Simulation summary

Gd2CoIr5Pt4 (space group Immm, #71) by HISS (remark: doubtful: the cell isn't fully relaxed) -> calculated bandgap 0.00 eV
Cs3F2I (space group P-3m1, #164) by DFT (PBEsol) -> lowest optical-branch frequency at the BZ center (negative for an imaginary mode) 36.73 cm^-1
K2GeBr4 (space group C2/m, #12), -1% biaxial strain in the (001) plane by DFT-LDA -> calculated bandgap 2.26 eV
ordered Sn0.25Si0.375Ge0.375 (space group Pm, #6), +2% uniaxial strain along [001] by GFN1-xTB (tight binding) -> E(ε) − E(0) 2.621 meV/atom, applied uniaxial stress (σ > 0 for tension) 1.626 GPa
BaCu2AlS4 (space group I-42m, #121) by DFT (PBEsol) (remark: doubtful) -> ρph(300 K) in the ab plane 107.1 μΩ-cm, phonon-limited resistivity along the c axis at room temperature 244.0 μΩ-cm, electron-phonon coupling strength λ 0.673, electron MFP at room temperature 2.789 nm
ScAg5Si (space group P4/mmm, #123), on the lattice of ScPt5Si by DFT (r2SCAN) -> room-temperature resistivity 12.0 μΩ-cm
NaLiSrSiO4 (space group I-4, #82), -2% biaxial strain in the (001) plane by B1WC -> calculated bandgap 6.25 eV
GaAl5P5Sb (space group P3m1, #156) by HISS -> calculated bandgap 0.74 eV
Y2O2BrI (space group P4mm, #99), +4.5% shear strain between [110] and [001] by HSE06+BSE -> BSE refractive index at 589 nm 2.278
BaGaAlTe4 (space group P4/nbm, #125) by PET-OMat-S+D3(BJ) (machine-learned potential) -> stiffness matrix element C44 15.91 GPa, νH 0.246, polycrystalline longitudinal sound velocity 2.900 km/s, transverse wave speed cT in a polycrystalline solid 1.682 km/s, Debye temperature ΘD from the average sound velocity 171.7 K
Cs3LaIn2S6 (space group Cm) by DFT (r2SCAN) -> density ρ 4.590 g cm⁻³, nearest-neighbor distance averaged over all atoms 2.887 angstrom, a-axis length 7.030 angstrom, unit cell dimension b 12.17 angstrom, length of lattice vector c 8.451 angstrom, conventional unit-cell parameter β 106.2 degrees
Cd4SSe2Te (space group C2/m, #12) by r²SCAN+SOC (remark: doubtful: it includes the strain energy of another functional's geometry) -> formation energy from the elements -0.59 eV per atom
NiSbAs (space group P21/c, #14) by DFT (r2SCAN) (remark: without LO-TO splitting) -> top zone-centre optical mode 263 cm^-1
monoclinic Cu2GeS3 (space group Cc) by M06-SX -> calculated minimum direct band gap 1.550 eV [lab value: band gap 1.65 eV (powder, 295 K, quantum-efficiency edge)]
CdSnSb2 (space group I-42d) by PET-OMAD-S (machine-learned potential) -> B0 45 GPa
BaY2O4 (space group Fd-3m) by EV93 -> CBM effective mass 0.52 m_e
CsLiOsO4 (space group I-4, #82) by MACE-MPA-0 (machine-learned potential) -> isotropic shear modulus μ (Hill approximation) 8.83 GPa, Hill Young's modulus EH 23.55 GPa, stiffness matrix element C11 43.87 GPa, stiffness matrix element C12 7.10 GPa, stiffness matrix element C13 17.97 GPa, stiffness matrix element C33 38.45 GPa
Rb2AgAsF6 (space group Fm-3m, #225) by DFT (r2SCAN) -> static dielectric constant 18.6
PdGe (space group P213, #198), on the lattice of NiGe by DFT (r2SCAN) -> nearest-neighbor distance averaged over all atoms 2.492 angstrom, ⟨d⟩ from the Pd site to its 13 NNs 2.678 angstrom
ordered Ba0.75Sr0.25Sn2 (space group Pmn21, #31) by hybrid DFT (HSE06) -> alloy formation enthalpy from the Pnma parent compounds BaSn2 and SrSn2 -5.740 meV/atom
Al7P5As2 (space group R3m, #160) by DFT (r2SCAN) -> formation energy from the elements -0.71 eV per atom
HgPbSSe (space group P63mc, #186) by DFT (PBEsol) -> calculated minimum direct band gap 0.740 eV
CdZnSn (space group P63mc, #186) by DFT-LDA -> volume per atom 21.6 Å3/atom
ordered PbS0.2Se0.8 (space group C2/m, #12) by DFT (r2SCAN) -> lowest optical-branch frequency at the BZ center (negative for an imaginary mode) 24.83 cm^-1
MgZn2O3 (space group P3m1, #156), at 10 GPa by DFT (PBEsol) -> calculated minimum direct band gap 1.305 eV [lab value: MgZn2O3 (alloy, P63mc): band gap 3.99 eV (film, optical transmission)]
LuAlTa2O8 (space group Cmmm, #65) by MACE-MPA-0 (machine-learned potential) (remark: without LO-TO splitting) -> top zone-centre optical mode 788 cm^-1
CoGeN2 (space group P63/mmc, #194) by hybrid DFT (HSE06) (remark: without LO-TO splitting) -> top zone-centre optical mode 756 cm^-1
MgYZn2Ga (space group I-4m2) by MACE-MPA-0 (machine-learned potential) (remark: without LO-TO splitting) -> top zone-centre optical mode 255 cm^-1
Cd4SnSe5 (space group I4/mmm), +2% uniaxial strain along [110], other dimensions held by HISS -> electronic density of states near the Fermi level (within about 0.2 eV) 0.075 states/eV per atom, E(ε) − E(0) 3.347 meV/atom, applied uniaxial stress (σ > 0 for tension) 2.167 GPa
YRu2AlSi (space group I4mm, #107) by DFT (r2SCAN) -> formation energy from the elements -0.76 eV per atom
NbW3 (space group P4/mmm, #123) by HISS -> lowest optical-branch frequency at the BZ center (negative for an imaginary mode) 136.8 cm^-1
LuCo3B2 (space group P6/mmm, #191) by DFT (r2SCAN) -> calculated bandgap 0.00 eV [lab value: band gap 0 eV (a metal, no gap)]